formula  space group  system  theory  atomic volume [Å3/atom]  measured
Zn2AlSrSi2  P-3m1  -  BEEF-vdW  19.6  -
NiV2  Fmmm  -1% biaxial strain in the (010) plane  r2SCAN  12.0  -
B3P2Sb  P-4m2  -  r2SCAN  13.6  -
ZrTi2Sr3O9  P-3m1  -  CAM-B3LYP  12.6  -
Ga3AgAs2Te2  P-4m2  -  optB88-vdW  28.1  -
In4BAs3Sb2  Cm  -  PBEsol  26.9  -
InKTe2  I4/mcm  -  PET-OMat-S (machine-learned potential)  36.5  volume = 33.53 Å³/atom (diffraction)
aluminum orthophosphate (AlPO4)  P21  -  HSE06  16.0  AlPO4 (P3121): volume = 12.89 Å³/atom (diffraction)
ZrPt3S8  P-3m1  -  LDA  18.2  -
RuNb2  Fmmm  -  r2SCAN  16.5  -
CaCdCu4O6  Pmm2  -  r2SCAN  12.0  -
SnMnIn  P4/nmm  -  HSE06  23.5  -
Ga7Ag  Fm-3m  -  PET-OMat-S (machine-learned potential)  18.8  -
Mn4MgSe2Te3  I-4m2  -  r2SCAN  29.7  -
TaLiO2  P63/mmc  -  LDA+U  9.2  -
KBC  P63/mmc  -  PBEsol  11.4  -
Cu3Pt2  R-3m  +2.4% biaxial strain in the (0001) plane  vdW-DF3-opt1  13.5  -
BiLa3As2  Immm  -  HSE06  31.8  -
Sn5GeSi3C  Cm  at 1.5 GPa  LDA  23.9  -
CoMg2Sr3O6  C2  -  PBEsol  15.0  -
GaAgZr4  I422  -  MACE-MPA-0 (machine-learned potential)  21.2  -
Al2Au3PdZr2  P3m1  -  HSE06  18.0  -
CoIr7  Fm-3m  -  r2SCAN  13.9  -
ordered Mg0.8Zn0.2S0.6Se0.4  R3m  -0.5% biaxial strain in the (0001) plane  PET-OMat-S (machine-learned potential)  23.8  -